DFT results

HISS gives B19 MoRh a lowest zone-center optical phonon frequency (negative if imaginary) of -115.9 cm⁻¹. r2SCAN meta-GGA gives Ba3As2Bi [P-62m, #189] (remark: without LO-TO splitting) a highest optical phonon frequency at Γ of 191 cm⁻¹. GGA-PBEsol gives NiCu [R-3m] an average volume per atom of 11 Å3/atom. HSE06 hybrid DFT gives NbCu [Pmmn, #59] (remark: doubtful: it includes the strain energy of another functional's geometry) a formation energy per atom of 0.1 eV/atom. r2SCAN meta-GGA predicts that SrGaAlS4 [P4/nbm, #125] has a lowest zone-center optical phonon frequency (negative if imaginary) of 58.71 cm⁻¹, a relative permittivity εr (electronic contribution, averaged over directions) of 4.522, an orientationally averaged refractive index in the long-wavelength limit of 2.127 and an optical birefringence (extraordinary minus ordinary) of 0.174. HSE06+BSE gives Li3MoO3F3 [R3] a binding energy Eb of the lowest-energy direct exciton of 2.990 eV, a lowest optically allowed excitonic transition energy of 4.054 eV and a refractive index at 589 nm including excitonic effects of 1.817. GGA-PBEsol gives V6CuNi [Pm-3, #200] a N(E) within ~0.2 eV of EF of 1.554 states/eV per atom, a Voigt–Reuss–Hill shear modulus of 96.13 GPa, a Young's modulus (Voigt–Reuss–Hill average) of 250.0 GPa, a C11 of 384.9 GPa, a C12 of 120.3 GPa and a C44 of 77.46 GPa. HSE06 hybrid DFT gives CaAgMgSi2 [I-4m2, #119] (in the CaAgZnSi2 lattice) a theoretical bandgap energy of 0.0 eV. BEEF-vdW gives Ga5N2As2Sb [R3m, #160] (biaxial ε∥ = +2%, (0001) plane) (remark: doubtful: differences from other cells or methods may come from unequal k-meshes, smearings or other settings; without LO-TO splitting) a highest optical phonon frequency at Γ of 564 cm⁻¹. WC gives TiCu2Ga [F-43m, #216] an average volume per atom of 13 Å3/atom. r2SCAN meta-GGA gives MgTiCuZn [F-43m, #216] a density of 5.545 g/cc, a mean nearest-neighbor separation of 2.694 Å, a unit cell dimension a of 6.222 Å and an avg. NN distance at the Ti site (8 neighbors) of 2.694 Å. r2SCAN meta-GGA predicts that BaSrPd2As2 [P-3m1] has a theoretical bandgap energy of 0.0 eV. GGA-PBEsol gives Hg2GeTe4 [I-4] (remark: without LO-TO splitting) a highest optical phonon frequency at Γ of 226 cm⁻¹. TASK predicts that Sc2Te2S [C2/c, #15] has a theoretical bandgap energy of 0.6 eV. vdW-DF-cx gives fluorite-type PtAl2 [Fm-3m] a N(E) within ~0.2 eV of EF of 0.396 states/eV per atom and a Fermi velocity averaged over the Fermi surface of 9.910 10⁵ m/s. r2SCAN meta-GGA predicts that stannite CZGeSe ((001)-plane biaxial strain: +2%, cell clamped out of plane) has a strain-induced change in total energy of 7.620 meV per atom and an average in-plane stress (tensile positive) of 2.673 GPa. HSE06 hybrid DFT predicts that AlGaSe5 [I-4, #82] has a formation energy per atom of -0.5 eV/atom. HSE06 hybrid DFT gives Pt2Cu3 [R-3m, #166] a N(E) within ~0.2 eV of EF of 0.277 states/eV per atom. r2SCAN meta-GGA predicts that Na2Ga2S3Se [C2] has an average volume per atom of 24 Å3/atom. r2SCAN meta-GGA gives chalcopyrite silver selenogallate a unit cell dimension a of 6.015 Å, a c-axis length of 11.00 Å, a density of 5.600 g/cc and a mean nearest-neighbor separation of 2.480 Å. Measurements on it find a = 5.992 Å and a density of 5.84 g/cm³ (chalcopyrite, X-ray). GGA-PBEsol predicts that LiO [P42/mnm] (-2% biaxial strain in the (001) plane) has a theoretical minimum direct band gap of 3.463 eV. Experimentally, unstrained LiO (P63/mmc) has an optical gap of 3.0 eV (powder, 295 K, UV/Vis diffuse reflectance). PET-OMAD-S (machine-learned potential) gives LaPtCu4 [P-6m2, #187] a Voigt–Reuss–Hill shear modulus of 35.27 GPa, a Young's modulus (Voigt–Reuss–Hill average) of 96.17 GPa, a C11 of 161.4 GPa, a C12 of 99.07 GPa, a C13 of 85.29 GPa and a C33 of 194.9 GPa. r2SCAN meta-GGA gives ordered Mg0.5Zn0.5O [Cm, #8] a relative permittivity εr (electronic contribution, averaged over directions) of 3.441 and an orientationally averaged refractive index in the long-wavelength limit of 1.855. GGA-PBEsol predicts that BaPbNb2N2O4 [I4mm] has a relative permittivity εr (electronic contribution, averaged over directions) of 7.249 and an orientationally averaged refractive index in the long-wavelength limit of 2.692. GGA-PBEsol gives Sc6Sn2SiTe3 [C2/m, #12] (remark: doubtful: it relaxed to a cell whose proportions differ from the given one's by over 8%) a N(E) within ~0.4 eV of EF of 0.345 states/eV per atom, a Voigt–Reuss–Hill shear modulus of 33.26 GPa, a Young's modulus (Voigt–Reuss–Hill average) of 85.73 GPa, a highest zone-center phonon frequency of the computed cell of 304.5 cm⁻¹, a mixing energy relative to Sc2SiTe and Sc2SnTe in the R-3m structure of 6.606 meV per atom and a Poisson's ratio (Voigt–Reuss–Hill average) of 0.289. r2SCAN meta-GGA gives Hf3Cu2Ag [Cmm2, #35] an avg. distance from Ag to its 9 NNs of 2.795 Å. DFT-LDA gives Ca3GaO [Pm-3m, #221] a N(E) within ~0.4 eV of EF of 0.590 states/eV per atom. r2SCAN meta-GGA predicts that PdNiAgIn2 [P3m1, #156] (at a pressure of 8 GPa) has an intrinsic resistivity at 300 K of 9 μΩ·cm. r2SCAN meta-GGA gives HfZrN2 [R-3m] a formation energy per atom of -1.9 eV/atom. PET-MAD-S 1.6 (machine-learned potential) predicts that Rh2ZnIn [P4/mmm] has a Voigt–Reuss–Hill shear modulus of 82.70 GPa, a Young's modulus (Voigt–Reuss–Hill average) of 211.8 GPa, a C11 of 254.5 GPa, a C12 of 113.0 GPa, a C13 of 112.9 GPa and a C33 of 258.4 GPa. DFT-LDA predicts that AlB2N3 [P3m1, #156] has an average volume per atom of 7 Å3/atom. SevenNet-0 (machine-learned potential) gives LaPtAs [I41md, #109] a bulk modulus B0 of 107 GPa.